{"formula": "tetragonal ScGa2Al", "sg": "P4/mmm", "xc": "r2SCAN meta-GGA", "theoretical density [g cm⁻³]": 5.23, "formation energy ΔEcp relative to the most competing phases [meV/atom]": 2, "E_coh [eV atom⁻¹]": 3.83, "electronic DOS g(EF) [per eV per atom]": 0.37}
{"formula": "(110) cubic Sr3NTe surface", "sg": "Pm-3m", "xc": "DFT (PBEsol)", "E_surf [J m-2]": 0.3}
{"formula": "orthorhombic Ba5(BO3)3Br", "sg": "C2221", "xc": "HSE06 hybrid DFT", "calculated VBM–CBM gap [eV]": 5.5}
{"formula": "orthorhombic Ca6Au2Si9", "sg": "Fmm2", "xc": "r2SCAN meta-GGA", "net magnetization [Bohr magnetons per atom]": 0.0}
{"formula": "Ca3B2N4", "sg": "I213", "xc": "HSE06 hybrid DFT", "volume per atom [Å³/atom]": 18}
{"formula": "rhombohedral CaPd3O7", "sg": "R-3", "xc": "HSE06 hybrid DFT", "calculated VBM–CBM gap [eV]": 2.6}
{"formula": "orthorhombic Mg3In2Si3O12", "sg": "Pnma", "xc": "r2SCAN meta-GGA", "E_f [eV atom⁻¹]": -2.7}
{"formula": "(111) monoclinic manganese molybdate surface", "sg": "C2/m", "xc": "r2SCAN+U", "E_surf [J m-2]": 0.5}
{"formula": "orthorhombic ordered Cd0.5Zn1.5AsCl", "sg": "Pmc21", "xc": "r2SCAN+rVV10", "E_f [eV atom⁻¹]": -0.6}
{"formula": "PbCrO4", "sg": "I41/a", "xc": "r2SCAN+U", "volume per atom [Å³/atom]": 14, "experimental value": "PbCrO4 (P21/c): volume = 14.62 Å³/atom (diffraction)"}
{"formula": "orthorhombic BiIn2O3ClF2", "sg": "Pbcm", "xc": "r2SCAN+rVV10", "bulk elastic modulus [GPa]": 80}
{"formula": "monoclinic CoRuAlSi", "sg": "P21", "xc": "r2SCAN meta-GGA", "volume per atom [Å³/atom]": 12}
{"formula": "triclinic Hf7OsO16", "sg": "P1", "xc": "r2SCAN meta-GGA", "volume per atom [Å³/atom]": 11}
{"formula": "KMgAl3TiSi2O12", "sg": "C2", "xc": "r2SCAN meta-GGA", "E_f [eV atom⁻¹]": -3.1}
{"formula": "Li11Sr4Ca4CuP4N16", "sg": "P1", "xc": "an estimate of Ce³⁺'s light (r2SCAN+U ΔSCF and a learned potential's force constants)", "estimated Stokes shift of the Ce³⁺ emission [eV]": 0.48, "estimated FWHM of each of the two Ce³⁺ emission bands at 300 K [meV]": 286}
{"formula": "monoclinic Sr3TaO6", "sg": "P21/c", "xc": "r2SCAN meta-GGA", "remark": "the magnetic order is undecided", "net magnetization [Bohr magnetons per atom]": 0.1}